Simulation summary

Crystal	Space group	Functional	Shear modulus (VRH average) [GPa]	Polycrystalline Young's modulus (Hill) [GPa]	Maximum zone-centre phonon frequency ω_max of the modelled cell [cm^-1]	Relative energy vs. Pm ordering [meV/atom]	Voigt-Reuss-Hill Poisson ratio ν_VRH	lab value
BiSb3Te6	R-3m, no. 166	PET-OMat-S+D3(BJ) (machine-learned potential)	15.65	40.65	158.4	-0.027	0.299	BiSb3Te6 (alloy, R-3m): shear modulus = 20 GPa (ultrasonic pulse-echo); Bi0.5Sb1.5Te3 (alloy, R-3m): Young's modulus = 54.5 GPa (initial sample before powdering, 4 mass% excess Te, ultrasonic), Poisson's ratio = 0.28 (polycrystal, hot pressed)